Within DFT (LDA), intermetallic Cd<sub>3</sub>Zr (P4/mmm) is found to have a formation energy from the elements of -0.14 eV atom⁻¹.
h-BN was studied in r²SCAN+rVV10 (remark: without LO-TO splitting), where its ω<sub>max</sub>(Γ) equals 1371 cm⁻¹. Experimentally, it has a highest zone-centre phonon of 1365 cm⁻¹ (hexagonal layered (h-BN), powder, Raman spectroscopy).
Within DFT-PBEsol, Na<sub>3</sub>MoO<sub>3</sub>F<sub>3</sub> (R3) (-3% biaxial strain in the (0001) plane) is found to have a volume per atom of 12.9 A^3/atom. When unstrained Na3MoO3F3 (R3) is measured, the volume is 13.31 Å³/atom (diffraction).
Within DFT-r2SCAN, CaSbO<sub>2</sub>Cl (P2<sub>1</sub>/m) (+2% biaxial strain in the (001) plane) is found to have a lowest zone-centre optic mode frequency (negative when imaginary) of 79.32 cm⁻¹, an average electronic part of the relative permittivity of 3.598 and a long-wavelength refractive index n<sub>∞</sub> averaged over polarisation directions of 1.897.
RbIrS<sub>2</sub> (rubidium iridium sulfide) (R-3m) was studied in DFT-PBEsol, where its volume per atom equals 20.4 A^3/atom.
Zr<sub>3</sub>As<sub>4</sub> (zirconium arsenide) (I-43d) was studied in r²SCAN+SOC, where its formation energy from the elements equals -1.08 eV atom⁻¹.
Sr<sub>2</sub>CuO<sub>2</sub>Br (R-3m) was studied in DFT-PBEsol, where its C<sub>33</sub> equals 84.06 GPa, its C<sub>44</sub> equals 16.86 GPa, its Poisson's ratio from the Hill-averaged bulk and shear moduli equals 0.337, its aggregate compressional wave velocity V<sub>P</sub> equals 4.226 km s⁻¹, its speed of sound (shear waves, polycrystal) equals 2.093 km s⁻¹ and its Debye temperature derived from elastic moduli equals 250.2 K.
Within DFT-r2SCAN, Heusler ZrCu<sub>2</sub>In is found to have a density of electronic states g(E) within roughly 0.2 eV on either side of the Fermi level of 0.315 states/eV per atom and a mean Fermi velocity ⟨v<sub>F</sub>⟩ of 7.310 10⁵ m/s.
Within DFT-r2SCAN, intermetallic Y<sub>2</sub>CuAu (Fm-3m) (remark: without LO-TO splitting) is found to have an ω<sub>max</sub>(Γ) of 165 cm⁻¹.
Al<sub>3</sub>PSb<sub>2</sub> (P3m1) (at 3 GPa) was studied in DFT-PBEsol, where its calculated energy band gap equals 0.39 eV.
Within DFT-PBEsol, LaLuY<sub>2</sub>O<sub>6</sub> (lanthanum lutetium yttrium oxide) (Pm) (+0.5% uniaxial strain along [100]) is found to have an E<sub>strain</sub> of 0.130 meV per atom and an axial stress under uniaxial loading (tensile positive) of 0.606 GPa.
Within DFT-r2SCAN, intermetallic MgTi<sub>5</sub> (P-6m2) (at 10 GPa) is found to have a volume per atom of 16.5 A^3/atom.